DFT results

DFT (PBEsol) predicts that Heusler MnCo2Ti in Fm-3m (on the lattice of MnCo2Sn) has a net magnetic moment μ of 1.2 Bohr magnetons per atom.
TPSS predicts that half-Heusler MnCoTe (+3% [111] uniaxial strain, lateral dimensions fixed) has a net magnetic moment μ of 1.3 Bohr magnetons per atom.
DFT (PBEsol) predicts that rhombohedral NaIrF6 in R-3, #148 (+3% uniaxial strain parallel to [1-100]) has a net magnetic moment μ of 0.2 Bohr magnetons per atom.
DFT (r2SCAN) gives tetragonal SrCeHg2 in P4/mmm, #123 a net magnetic moment μ of 0.3 Bohr magnetons per atom.
DFT (LDA) gives tetragonal MnFe2Al3 in P4/mmm, #123 a net magnetic moment μ of 0.5 Bohr magnetons per atom.
DFT (r2SCAN) predicts that tetragonal MnRh2Al3 in P4/mmm, #123 (+3% (110) biaxial strain) has a net magnetic moment μ of 0.5 Bohr magnetons per atom.
PBEsol+SOC predicts that Zr2Cu3Si in R-3m (remark: doubtful: a missing or small moment may come from starting with too little spin, or none) has a net magnetic moment μ of 0.0 Bohr magnetons per atom.
HISS predicts that monoclinic AgMnO2 in C2/m, #12 (-1% (100) biaxial strain) (remark: not the ground state) has a net magnetic moment μ of 1.0 Bohr magnetons per atom.
r2SCAN+rVV10 gives monoclinic PtMnTe4 in P2/m, #10 (remark: not the ground state) a net magnetic moment μ of 0.6 Bohr magnetons per atom.
DFT (r2SCAN) gives cubic Mn2FeSn in F-43m, #216 a net magnetic moment μ of 2.3 Bohr magnetons per atom. Measurements on Mn2FeSn (alloy, P63/mmc) find a saturation moment per atom of 1.045 μB (5 K, neutron powder diffraction).
DFT (r2SCAN) predicts that A15 Fe has a net magnetic moment μ of 2.7 Bohr magnetons per atom. Experiment gives Fe (α, bcc, Im-3m) a saturation moment per atom of 2.216 μB.
r2SCAN+rVV10 gives tetragonal Sr2K2NiO2Te2 in I4/mmm, #139 (remark: not the ground state) a net magnetic moment μ of 0.2 Bohr magnetons per atom.
DFT (r2SCAN) gives Mn2OsSi in Pmmm (+1.2% biaxial strain in the (100) plane) (remark: doubtful) a net magnetic moment μ of 0.5 Bohr magnetons per atom.
WC predicts that tetragonal Y2MoO2 in I4/mmm, #139 (remark: not the ground state) has a net magnetic moment μ of 0.8 Bohr magnetons per atom.
DFT (LDA) predicts that γ′-Ni3Al (+1.6% (001) biaxial strain) (remark: doubtful: the smearing may have much effect on the result) has a net magnetic moment μ of 0.0 Bohr magnetons per atom. When unstrained Ni3Al (Pm-3m) is measured, the saturation moment per atom is 0.0563 μB (magnetization measurement).
HSE12s gives trigonal CoCu2In2 in P3m1, #156 (pressure: 16 GPa) (remark: doubtful: the run may have ended in a false, metastable or unconverged electronic or spin state) a net magnetic moment μ of 0.4 Bohr magnetons per atom.